First-principles data

Formula	Symmetry	Case	measured	Theory	Remark	Volume per atom [Å3/atom]
Th₂Ag	I4/mcm, #140	-	volume 28.06 Å³/atom (diffraction)	SevenNet-0 (machine-learned potential)	-	28
ordered Mg₀.₅Zn₀.₅O	P-4m2, #115	biaxially strained by -0.8% in the (110) plane	-	DFT (PBE)	-	12
SrSnZr₂O₆	P4/mmm, #123	-	-	SevenNet-l3i5 (machine-learned potential)	-	15
W3Ge2Si4	I4/mmm	+0.75% biaxial strain in the (001) plane	-	DFT (PBEsol)	-	14
TaMo	Cmmm, #65	-	-	DFT (PBEsol)	-	16
PtPdSi	I-4m2, #119	-	-	MACE-MPA-0 (machine-learned potential)	doubtful	16
Pt₂NiCu₃	P-3m1, #164	-	-	MACE-MPA-0 (machine-learned potential)	-	13
ordered Cd₀.₆₂₅Zn₀.₃₇₅Te	Cm, #8	-	-	PET-OMAD-S (machine-learned potential)	-	32
ordered Ta₀.₅Nb₀.₅P	R-3m, #166	-	-	MACE-MPA-0 (machine-learned potential)	-	15
PtNiSi	F-43m, #216	biaxially strained by -3% in the (110) plane	-	SevenNet-0 (machine-learned potential)	-	14
ordered AlP₀.₇₅As₀.₂₅	P-4m2, #115	-	-	DFT (PBE)	-	21
Sn3Si5	P-43m	+2.4% uniaxial strain along [111]	-	MACE-MPA-0 (machine-learned potential)	-	26
face-centered cubic Au	-	-	volume 16.96 Å³/atom (diffraction)	SevenNet-0 (machine-learned potential)	-	18
Na2TaNbO6	R3	-	-	DFT (r2SCAN)	-	13
tetragonal BaTiO3	P4mm	-	volume 12.86 Å³/atom (diffraction)	DFT (r2SCAN)	-	13
NbW3CN3	Cm	+1.5% biaxial strain in the (001) plane	-	DFT (PBE)	-	11
ordered Zr₀.₂₅Ti₀.₇₅O₂	Pmmm, #47	-	-	GFN1-xTB (tight binding)	-	10
Zn₃P₂	Pn-3m, #224	-	Zn3P2 (P42/nmc): volume 18.59 Å³/atom (diffraction)	PW91	-	19
ordered FeNi₂Ge₀.₅Si₀.₅	P4/mmm, #123	-	-	DFT (LDA)	-	11
Zr₃Si₃N₈	R3, #146	-	-	PET-OMAD-S (machine-learned potential)	-	12
Li₃Zn₄VO₈	C2/m, #12	-	-	PBE+U	-	10
ordered Cd₀.₅Hg₀.₅Te	P3m1, #156	biaxially strained by -2% in the (0001) plane	-	PET-OMat-S+D3(BJ) (machine-learned potential)	-	34
FeSn₂	Fmmm, #69	-1% uniaxial deformation along [001]	unstrained FeSn2 (I4/mcm): volume 18.97 Å³/atom (diffraction)	SevenNet-0 (machine-learned potential)	-	19
ordered Co₂Hf₀.₅Zr₀.₅Si₂	Cmmm, #65	-	-	MACE-MPA-0 (machine-learned potential)	-	14